At the DFT (PBEsol) level, a sheet of aluminium antimonide shows an E_vac − EF of 4.19 eV.

At the DFT (PBE) level, a (10-10) film of zirconium(III) nitride (roughly 8 Å in thickness, outermost N sites occupied by C) shows an E_vac − EF of 4.56 eV.

At the WC level, the (110) surface of rock-salt SnSe in Fm-3m (18.9 Å film) shows an E_vac − EF of 4.14 eV. When SnSe (Pnma) is measured, the work function is 3.9 eV.

According to DFT-LDA, the FeB-type titanium monosilicide(010) surface in Pnma (t_film = 7.2 Å) has an E_vac − EF of 4.21 eV.

According to optB88-vdW, a sheet of niobium(IV) selenide in P63/mmc (3 ML) has an E_vac − EF of 5.75 eV. Measurements on NbSe2 (P63/mmc) find a work function of 5.9 eV.

At the DFT (PBEsol) level, the VTiSi2(100) surface in Immm (t_film = 6.8 Å) shows an E_vac − EF of 4.08 eV.

At the DFT (PBEsol) level, the (111) surface of Pd in Fm-3m (11.2 Å film) shows an E_vac − EF of 5.35 eV. Experiment gives it a work function of 5.68 eV (single crystal, (111) face, photoelectron threshold yield in ultrahigh vacuum).

At the DFT (PBEsol) level, the CuAgCo2(010) surface in Cm (t_film = 7.7 Å) shows an E_vac − EF of 4.40 eV.

According to PBE+D3(BJ), a sheet of HfZrTaSe6 in Cm (2 layers) has an E_vac − EF of 4.96 eV.

At the DFT (PBE) level, a sheet of WTe2 in Pmn21 (2 layers) (remark: doubtful: the result may have an error that comes from the set-up or the analysis) shows an E_vac − EF of 4.30 eV. In the lab, WTe2 (Pmn21) shows a work function of 4.9 eV ((001) face, laser ARPES).

According to DFT (PBE), the NbTa2Ge6(001) surface in C222 (t_film = 13.6 Å) has an E_vac − EF of 4.38 eV.

According to DFT (PBE), the TiHf2N3(010) surface in Immm (t_film = 4.5 Å) has an E_vac − EF of 2.68 eV.

According to DFT (PBEsol), the Ni2KSe2(100) surface in I4/mmm (t_film = 5.8 Å) has an E_vac − EF of 3.77 eV.

At the DFT (PBE) level, the SnFeMn2(100) surface in Ama2 (t_film = 4.3 Å) shows an E_vac − EF of 4.36 eV.

At the DFT (PBE) level, a (11-20) film of SnCdSb2 (ca. 7 Å thick, in the ordered crystal's own setting, outermost Sb sites occupied by P) shows an E_vac − EF of 4.80 eV.

According to r2SCAN+D3(BJ)-ATM, the (001) surface of Ru2Pt in Immm (8.3 Å film) has an E_vac − EF of 4.23 eV.